Eu2HgSeTe2 in I4/mmm, tetragonal by HSE06 (remark: doubtful: it relaxed to a cell whose proportions differ from the given one's by over 8%) => total magnetic moment per atom 2.33 μB per atom
Ti2Si2O7 in C2/m, monoclinic, [010] axis strained uniaxially by +0.75% by MS-B86bl => total magnetic moment per atom 0.18 μB per atom
scandium iron chromium oxide ScFeCr2O6 in R3, rhombohedral by HSE06 (remark: not the ground state) => total magnetic moment per atom 1.10 μB per atom
Fe-Pt-Ag compound FePt2Ag in P4/mmm, tetragonal, at the lattice parameters of FePt2Zn by N12 => total magnetic moment per atom 0.86 μB per atom
Eu-Zn-Al compound Eu2Zn7Al in P-4m2, tetragonal, [110] axis strained uniaxially by +1% by PBEsol => total magnetic moment per atom 1.38 μB per atom
β-USi2 in P6/mmm, +2% biaxial strain in the (10-10) plane by WC => total magnetic moment per atom 0.52 μB per atom
barium lanthanum iron oxide BaLaFe2O5 in P4/mmm, tetragonal, ferromagnetic (001) planes stacked antiferromagnetically by r2SCAN => total magnetic moment per atom 0.03 μB per atom
L12 CoPt3, noncollinear tetrahedral spin configuration by AM05 => total magnetic moment per atom 0.00 μB per atom [lab value: Co0.25Pt0.75 (Pm-3m): saturation moment per atom = 0.7 μB]
lithium titanium zirconium oxide LiTiZr2O6 in I4/m, tetragonal, at the lattice parameters of LiTiPb2O6 by v2-sregTM => total magnetic moment per atom 0.08 μB per atom
Mn-Ir compound MnIr3 in Pm-3m, cubic by LDA => total magnetic moment per atom 0.47 μB per atom
iron nickel titanium oxide FeNiTi2O6 in R3, rhombohedral by HSE06 => total magnetic moment per atom 0.60 μB per atom
Zr2FeAl3 in P63/mmc by LDA+SOC (remark: not the ground state; doubtful) => total magnetic moment per atom 0.00 μB per atom